Simulation summary

* MgZnS2 in P-4m2: HSE06 hybrid DFT calculated minimum vertical gap between the valence and conduction bands 3.62 eV, ρ 3.00 g/cm^3, energy relative to competing phases 17 meV per atom
* V₂Sr₂BaO₈ in R3̄m: HSE06 hybrid DFT magnetization M 0.00 Bohr magnetons per atom
* B2O3 in Aea2, temperature: 300: r2SCAN meta-GGA κL along c at 300 K (r2SCAN-BTE) 66.43 W/(m K); vs lab value: B2O3 (amorphous): thermal conductivity = 0.58 W/(m K) (300 K)
* ramsdellite TiO2 in Pnma: r2SCAN meta-GGA ρ 3.90 g/cm^3, energy relative to competing phases 57 meV per atom, E_coh 6.72 eV per atom; vs lab value: density = 3.87 g/cm³ (TiO2-R (ramsdellite)); TiO2 (rutile, P42/mnm): cohesive energy = 6.63 eV per atom
* Pd₃Ni₅O₁₂ in R3: r2SCAN+U bulk modulus B0 202 GPa
* hexagonal MoTe₂: strained cells' levels (r2SCAN, without spin-orbit coupling) electron DP constant 1.8 eV
* MgNaBSe₃ in Pnma: HSEsol, of the electrons alone, at long wavelengths optical anisotropy Δn 0.342, RI 2.061
* Sn₂HgCu₂Mg in P4̄m2: r2SCAN meta-GGA photon-energy span of the hyperbolic band 0.00 eV, CIELAB chroma 4, lightness L* 88, a* (+ red, − green) -3, CIE b* 3, lowest principal plasma energy 6.23 eV
* InSi₂P in P2₁/m: r2SCAN+rVV10 shear modulus 48 GPa, elastic modulus (E) 119 GPa
* W₂Ga₁₆O₂₄Se₃S in Pm: HSE06+D3 formation energy -1.81 eV per atom
* HBO2 in Cc: r2SCAN meta-GGA volume 6.9 Å3/atom; vs lab value: HBO2 (P21/c): volume = 8.79 Å³/atom (183 K, diffraction)
* WAl₂N₄ in R3̄: r2SCAN meta-GGA ρ 5.36 g/cm^3, energy relative to competing phases 54 meV per atom, E_coh 5.98 eV per atom